Calculated properties

formula & space group & case & method & remark & result & lab value \\
\hline
cubic PbSnHfNbO$_{6}$ & F$\bar{4}$3m, No. 216 & - & SevenNet-0 (machine-learned potential) & - & formation energy -2.21 eV per atom & - \\
hexagonal MoVS$_{4}$ & P$\bar{6}$m2, No. 187 & - & WC & doubtful: it includes the strain energy of another functional's geometry & formation energy -1.13 eV per atom & - \\
tetragonal InGaN$_{2}$ & P$\bar{4}$m2, No. 115 & -2% biaxial strain parallel to (001) & SevenNet-0 (machine-learned potential) & - & energy relative to the unstrained cell 6.171 meV/atom; mean in-plane stress, positive in tension -3.595 GPa & - \\
As4P3I3 & - & sheet & PBE & - & lattice constant a 3.833 Å; lattice constant b 9.021 Å; mean distance to the nearest neighbour 2.541 Å; height between the outermost atoms 6.130 Å; shortest distance from P to its first shell of neighbours 2.298 Å; longest distance from P to its first shell of neighbours 2.616 Å & - \\
rock-salt SnTe & - & -2% biaxial strain parallel to (110) & revPBE & - & lowest optical phonon at the zone centre (negative if imaginary) -38.04 cm⁻¹ & - \\
Sr4SeS3 & Pm-3m & - & WC & - & lowest optical phonon at the zone centre (negative if imaginary) 75.13 cm⁻¹ & - \\
monoclinic Co$_{5}$MnO$_{12}$ & C2/m, No. 12 & - & PBE+D3(BJ) & - & density 4.906 g/cm³; mean distance to the nearest neighbour 1.874 Å; lattice constant a 4.870 Å; lattice constant b 8.436 Å; lattice constant c 9.071 Å; β of the conventional cell 100.3 ° & - \\
NaInO2 & R-3m & +2.4% biaxial strain in the (0001) plane & HSE06@PBE & - & theoretical smallest direct gap 3.156 eV & unstrained NaInO2 (rhombohedral delafossite, R-3m): band gap = 3.9 eV (powder, diffuse reflectance spectroscopy) \\
Au2AgSi & P-6m2 & at 0.5 GPa & LDA & - & theoretical band gap 0.00 eV & - \\
tetragonal GeSi$_{3}$ & P$\bar{4}$m2, No. 115 & +3% (100) biaxial strain, out-of-plane dimension fixed & PBEsol & - & theoretical smallest direct gap 0.408 eV & - \\
rutile GeO2 & P42/mnm & +2% uniaxial strain along [001], other dimensions held & LDA & - & mean electron effective mass 0.21 electron masses & - \\
2H-WSSe & P63mc & +1.8% shear strain between [0001] and [11-20] & PBE+D3(BJ) & - & static dielectric constant 12.6 & - \\